Simulation summary

Crystal	Symmetry	System	Functional	Remark	Result	lab value
AlGaInN3	#186	-	PET-MAD-S 1.6 (machine-learned potential)	without LO-TO splitting	highest Γ-point phonon frequency 783 cm-1	-
InZn2Ti3	#65	-	PBEsol	-	magnetic moment 0.01 μ_B/atom	-
GaPO4 (gallium phosphate)	#82	-	B1WC	-	atomic volume 15.2 A^3/atom	GaPO4 (P3121): volume 12.74 Å³/atom (293 K, diffraction)
HgSe	Pnma	-2.25% biaxial strain in the (100) plane, other dimensions held	rVV10	-	frequency of the lowest Γ-point optical mode (negative values denote imaginary frequencies) 18.60 cm-1	-